Formula & Symmetry & Functional & Remark & Result & measured \\
\hline
ordered GaP$_{0.5}$As$_{0.5}$ & P3m1 & GGA-PBE & doubtful & low-frequency dielectric constant 14 & - \\
NaVO$_{2}$ & C2/m & revPBE & - & DOS within ~0.4 eV of E$_{F}$ 0.515 states/eV per atom; highest spin moment of any atom 1.433 Bohr magnetons & ordered moment 0.98 μB (powder, for V) \\